{"formula": "Ca2PtRhSi2", "sg": "P21/m, No. 11", "case": "2 + 2 superlattice", "xc": "SG4", "volume [Å³ per atom]": 19.3}
{"formula": "Cu2CdGeSe2S2", "sg": "Fmm2, No. 42", "case": "1 + 1 superlattice", "xc": "GGA-PBEsol", "volume [Å³ per atom]": 21.0}
{"formula": "tetragonal zirconia", "xc": "rigid-ion Morse (force field)", "remark": "doubtful", "volume [Å³ per atom]": 11.0, "measured": "volume 11.13 Å³/atom (diffraction)"}
{"formula": "TiNbMoRu4Ag", "sg": "P4/mmm, No. 123", "case": "1 + 1 superlattice", "xc": "r2SCAN meta-GGA", "volume [Å³ per atom]": 15.1}
{"formula": "Nb2NiPtGe2", "sg": "Pmc21, No. 26", "case": "1 + 1 superlattice", "xc": "GGA-PBEsol", "volume [Å³ per atom]": 14.8}
{"formula": "SrFeO2", "sg": "Cmcm, No. 63", "xc": "GGA-PBEsol", "remark": "doubtful", "volume [Å³ per atom]": 13.9, "measured": "SrFeO2 (P4/mmm): volume 13.84 Å³/atom (diffraction)"}
{"formula": "Pt2Ni", "sg": "I4/mmm, No. 139", "xc": "GGA-PBEsol", "volume [Å³ per atom]": 13.6}
{"formula": "ordered Mo0.5W0.5Ge2", "sg": "Cmmm, No. 65", "case": "1 + 1 superlattice", "xc": "r2SCAN-L", "volume [Å³ per atom]": 15.3}